Simulation summary

[PBEsol] TiNbO₄ (Cmmm), +3% uniaxial strain along [001]: theoretical bandgap energy = 0.0 eV
[MEAM (force field)] MnCo₄Ni₃ (P4̄m2), -3% biaxial strain in the (100) plane: volume per atom = 11 Å³/atom
[PBE] MgCr₂O₄ (magnesium chromite) (Cmc2₁), -0.5% uniaxial strain along [001] (remark: doubtful): direction-averaged hole mass mh (harmonic mean) = 8.598 m₀
[PBEsol] ordered AlP₀.₅As₀.₅ (Cm): lowest q = 0 optical phonon frequency ν_opt (minus sign if imaginary) = 74.92 cm^-1, direction-averaged optical dielectric constant = 8.943, static refractive index n(0) averaged over directions = 2.990
[PBE] Ba₃Zr₂O₇ (I4/mmm): volume per atom = 16 Å³/atom
[r2SCAN] CSiO₄ (I4₁md), -2.4% uniaxial strain along [110]: average electron effective mass = 0.49 m₀
[rigid-ion Morse (force field)] BaSrCaMgSi2O8 (P3m1), -3% uniaxial strain along [0001]: volume per atom = 13 Å³/atom
[r2SCAN] Ba₂BiTaS₆ (Fm3̄m): average electron effective mass = 0.65 m₀
[r2SCAN] ordered In₀.₅Ga₀.₅As (Aem2), -1.5% uniaxial strain along [001]: longest Ga bond length in the first coordination shell = 2.493 Å, mean ε_trans = 0.500 %
[PBE] Ba₂SnTiO₆ (Amm2), +3% uniaxial strain along [010]: theoretical bandgap energy = 2.0 eV
[PBE] CuAu-ordered In₀.₅Ga₀.₅P (P4̄m2): density ρ = 4.345 g/cm^3, mean nearest-neighbor separation = 2.450 Å, lattice parameter a = 4.043 Å, cell parameter along the c axis = 5.764 Å, average distance from the P site to its 4 nearest neighbors = 2.484 Å
[PBEsol] elpasolite cesium sodium yttrium fluoride (Fm3̄m): theoretical bandgap energy = 7.1 eV
[rVV10] AlBN₂ (Pmm2), at 4.5 GPa: volume per atom = 10 Å³/atom
[PBEsol] Fe₂ZrSi₂ (I4/mmm): electronic density of states near the Fermi level (within about 0.2 eV) = 0.811 states/eV per atom
[PBEsol] HfWO5 (Pmc21), on the lattice of TiWO5: theoretical bandgap energy = 2.8 eV
[HSE06@PBE] 3C-silicon carbide (F4̄3m), +3% biaxial strain in the (001) plane: theoretical minimum direct band gap = 5.645 eV [measured: unstrained SiC (3C, F-43m): smallest direct gap = 6.0 eV (298 K)]
[rev-vdW-DF2] MnPS3 (C2/m), +2.4% biaxial strain in the (001) plane, other dimensions held: net magnetic moment μ = 0.0 μB per atom
[PBE] FePt₂Ni₉ (Cmmm): lattice parameter a = 5.131 Å, lattice constant b = 15.38 Å, cell parameter along the c axis = 3.608 Å, density ρ = 11.37 g/cm^3, mean nearest-neighbor separation = 2.509 Å
[PBE] 6H-ZnS (P63mc): compression modulus = 69 GPa [measured: ZnS (zincblende, F-43m): bulk modulus = 77 GPa]
[PBE] ZrCoAuIn (P4mm): ΔEf = -0.2 eV/atom
[SevenNet-0 (machine-learned potential)] Mo6Al7 (R-3m), +0.8% uniaxial strain along [11-20]: volume per atom = 15 Å³/atom
[PBE] HfSiO4 (C2): ΔEf = -3.0 eV/atom [measured: HfSiO4 (I41/amd): formation enthalpy = -2050 kJ/mol, or -3.542 eV/atom (powder, 298 K, drop solution calorimetry)]
[PBEsol] RhNi₂Cu₂Al₅ (Cm), +4.5% shear strain between [001] and [010]: electronic density of states near the Fermi level (within about 0.2 eV) = 0.360 states/eV per atom, strain energy Es = 5.694 meV per atom, shear stress component = 2.978 GPa
[PW91] LaIrSi₃ (I4mm): electronic density of states near the Fermi level (within about 0.2 eV) = 0.332 states/eV per atom
[r2SCAN+rVV10] TaSi₂ (tantalum disilicide) (Fm3̄m): electronic density of states near the Fermi level (within about 0.2 eV) = 0.623 states/eV per atom, relative energy E_rel vs. the MoSi₂-type polymorph = 874.8 meV per atom
[PBEsol] Pb₂ZrNbO₆ (P4/mmm) (remark: doubtful: it includes the strain energy of another functional's geometry): ΔEf = -2.4 eV/atom
[HSE06@PBE] TaSbO₅ (Pm): theoretical minimum direct band gap = 4.005 eV
[r2SCAN] KNaNiF₄ (Fmm2), -0.5% biaxial strain in the (001) plane: volume per atom = 14 Å³/atom
[LDA] wurtzite germanium carbide (P6₃mc), started as wurtzite: theoretical minimum direct band gap = 2.943 eV
[PBE+D3] CsPbFBr₂ (P4/mmm): theoretical minimum direct band gap = 1.987 eV
[WC] GdRu₂Ge₂ (I4/mmm): electronic density of states near the Fermi level (within about 0.2 eV) = 0.537 states/eV per atom, spin polarisation in the vicinity of the Fermi level = -2.66 %, highest spin moment of any atom = 7.187 μB
[rigid-ion Morse (force field)] Ba₂ZrSnO₆ (Fm3̄m), at 4 GPa: volume per atom = 14 Å³/atom